Simulation summary

We ran VASP (PBEsol, Makov-Payne) on threefold-coordinated F adjacent to Y in 2 nm HfO2 on 1.4 nm SiO2 and found that its binding energy E_b is 0.518 eV, its log10 threshold voltage drift (mV) is -0.703, its common logarithm of the gate leakage in amperes per square centimeter is -3.33 and its decimal logarithm of the random telegraph signal noise in µV is 1.90. We ran PBEsol on the C-polar (111) surface of zinc-blende SiC at −3% applied strain with NC at two-thirds of the sites and arsenic at the rest (remark: counted from the hydrogen-terminated face) and found that its additional surface stress is -5.54 N/m. We ran r2SCAN on SrRh2Ge2 in I4/mmm and found that its γ (most stable face and termination) is 0.72 J m⁻² and its work function Φ for the most stable facet and termination is 2.56 eV. When AcPtInSn2 in Imm2, No. 44 is calculated with r2SCAN, the theoretical density is 9.78 g/cc, the E_hull (compound itself excluded from the hull) is 7 meV atom⁻¹, the E_coh is 4.38 eV atom⁻¹ and the electronic DOS g(E_F) is 0.32 per eV per atom. When ordered Hg0.5Cd0.25Zn0.25S in R3m, No. 160 is calculated with r2SCAN+rVV10, the formation enthalpy is -0.51 eV atom⁻¹. We ran HSE06 on Ag2ZnCl4 in Fddd, No. 70 and found that its theoretical VBM–CBM gap is 3.55 eV. When Cr(III)-doped Cs2KAlCl6 pressurized to 8 GPa is calculated with embedded-cluster CASCI(3,5) on r2SCAN orbitals, the ²E_g energy level is 1.685 eV, the Stokes shift energy of the ⁴T_2 level is 0.278 eV and the emission energy E_em is 1.505 eV. When KCuSc2Te4 in Cmcm, No. 63 is calculated with r2SCAN+rVV10, the theoretical density is 5.19 g/cc, the E_hull (compound itself excluded from the hull) is 29 meV atom⁻¹ and the E_coh is 4.11 eV atom⁻¹. When GaN: GaN with 1 In, 2 N and 1 Si added, and 2 Ga removed, in charge state +1, structure 7dfaa6 is calculated with our DFT code (PBEsol), the energy relative to the initial configuration is -0.60 eV. We ran r2SCAN+rVV10 on 3R-MoSe2 and found that its theoretical VBM–CBM gap is 1.00 eV. As measured, MoSe2 (3-layer polytype, R3m) has an optical gap of 1.51 eV (nanostructure, 2 layers, photoluminescence). When a (110) slab of B2 ZrRu is calculated with PET-MAD, on structures that it relaxed and DFT didn't (remark: on (110), with the saddle 0.52 eV below the gas), the N2 dissociation barrier starting from the gas-phase molecule, with energies and relaxed structures from a machine-learned interatomic potential is 0.00 eV. When CdSb2O6 in P42/mnm is calculated with r2SCAN+rVV10, the net spin moment is 0.00 μ_B/atom.